crystal; space group; system; observed; functional; atomic volume [Å³/atom]
CdZnSSe; R3m; -; -; Stillinger-Weber (force field); 23.8
β-CuCl; -; -1% uniaxial strain parallel to [11-20]; unstrained CuCl (P63mc): volume 21.25 Å³/atom (diffraction); SevenNet-l3i5+D3(BJ) (machine-learned potential); 18.8
Ge9Si; I-4m2; -; -; DFT-PBE; 23.7
hafnium vanadium carbide (HfV4C3); P63/mmc; at a pressure of 5 GPa; -; DFT (r2SCAN); 10.9